1. C6Cl4Te6Ru2 (No. 12), at a pressure of 2 GPa: r2SCAN+rVV10 density 4.097 g/cm³, mean distance to the nearest neighbour 1.999 Å, mean distance from the Te site to its first shell of neighbours 1.882 Å
2. Ge3C4 (No. 12): GFN1-xTB (tight binding) volume 11.5 Å³ per atom
3. BiMnRbCl6 (No. 149), in the CsMnBiCl6 lattice: HSE theoretical band gap 4.61 eV
4. PbSrO2 (No. 164): r2SCAN+rVV10 theoretical band gap 1.18 eV
5. AgNa2P (No. 63): GGA-PBEsol hole mass (harmonic mean over directions) 0.479 m_e
6. ZnPo (F-43m): GGA-PBEsol volume 31.0 Å³ per atom; vs experiment: volume 31.39 Å³/atom (diffraction)
7. PtGa2SrO6 (No. 148): BEEF-vdW onset of strong absorption (10 per μm) 3.874 eV, reflectance at 589 nm 15.38 %, refractive index at 589 nm 2.290, extinction coefficient at 589 nm 0.000, refractive index at 193 nm 1.422, extinction coefficient at 193 nm 0.844
8. Mn2PdCo5 (No. 160): GGA-PBEsol magnetic moment 1.04 μB per atom
9. CaAg2SnTe4 (I-42m): PBEsol+D3 theoretical band gap 0.62 eV
10. CuHf2Gd8Sb5 (No. 97): PBE+U lattice constant a 11.95 Å, lattice constant c 5.883 Å
11. Al2GaLuO6 (No. 123): GGA-PBEsol volume 9.7 Å³ per atom
12. Mg2HfZrIr2Ga2 (P-4m2): PET-OMat-S (machine-learned potential) elastic constant C44 66.62 GPa, Poisson's ratio (Hill average) 0.354, longitudinal speed of sound in a polycrystal 4.195 km/s, transverse speed of sound in a polycrystal 1.995 km/s, elastic Debye temperature 258.1 K
13. C16H22Br6F2N2Sn (P-1): SevenNet-l3i5+D3(BJ) (machine-learned potential) bulk modulus 13 GPa
14. CoFeSi (No. 62), +2.4% (010) biaxial strain: GGA-PBEsol volume 10.8 Å³ per atom
15. BiSr2SbO6 (No. 148): N12-SX theoretical smallest direct gap 4.267 eV
16. NbSc2SbO8 (No. 65): r²SCAN volume 11.9 Å³ per atom